Calculated properties

When ScIrSi3 (space group I4mm) (+3% uniaxial strain along [110]) is calculated with PET-OMat-S (machine-learned potential), the average volume per atom is 16.6 A^3/atom. We ran rigid-ion Morse (force field) on nickel oxide (NiO) (space group #166) (+1.2% uniaxial deformation along [0001]) and found that its average volume per atom is 9.2 A^3/atom. In experiments on unstrained NiO (Fm-3m), the volume is 9.08 Å³/atom (diffraction). When Y2TiAlO6 (space group P4/mmm) is calculated with PBEsol, the average volume per atom is 10.7 A^3/atom. We ran EAM (force field) on TaW3Mo2 (space group Amm2) and found that its average volume per atom is 16.1 A^3/atom. We ran SevenNet-0 (machine-learned potential) on In$_{3}$GaP$_{4}$ (indium gallium phosphide) (space group #215) and found that its average volume per atom is 25.0 A^3/atom. When GeSi5 (space group P3m1) (+1.5% biaxial strain in the (0001) plane) is calculated with GFN1-xTB (tight binding), the average volume per atom is 22.8 A^3/atom. When WC-type NbN (space group P-6m2) is calculated with revPBE, the average volume per atom is 11.1 A^3/atom. Experimentally, NbN (P-6m2) has a volume of 10.44 Å³/atom (diffraction). We ran PET-OMat-S (machine-learned potential) on Ge$_{2}$S$_{5}$SiSn (space group #8) and found that its average volume per atom is 22.5 A^3/atom. We ran PBE on KBiS2 (space group R-3m) and found that its average volume per atom is 27.9 A^3/atom. When KBiS2 (R-3m) is measured, the volume is 27.18 Å³/atom (293 K, diffraction). When Ge$_{4}$SeSnTe$_{4}$ (space group #160) is calculated with PBEsol, the average volume per atom is 26.2 A^3/atom. We ran PET-OMat-S (machine-learned potential) on GeBiGaS4 (space group I-4m2) and found that its average volume per atom is 22.3 A^3/atom. We ran PET-MAD-S 1.6 (machine-learned potential) on S$_{4}$SbSnY (space group #119) and found that its average volume per atom is 25.0 A^3/atom.